DFT results

Co2FeAl (Fm-3m)
functional: GGA-PBEsol
N(E) within ~0.4 eV of EF: 0.465 states/eV per atom
spin polarization P close to the Fermi level: -8.87 %
maximum site-projected spin moment: 2.694 Bohr magnetons
experimental value: CoFe0.5Al0.5 (Pm-3m): ordered moment = 2.68 μB (film, 10 nm, for Fe, 300 K, XMCD sum rules)

zirconium molybdenum nitride (Zr3Mo3N4) (R32), Hf(Zr) defect, 1/12 substitution
functional: HSEsol
N(E) within ~0.4 eV of EF: 0.363 states/eV per atom

HfTi3C3N (R3m), Pb(Ti) defect (site 2 of 3), 16.7% Pb-doped
functional: LAK
N(E) within ~0.4 eV of EF: 0.206 states/eV per atom

Pd-Zn-In compound Pd2ZnIn (P4/mmm)
functional: HSE
N(E) within ~0.4 eV of EF: 0.316 states/eV per atom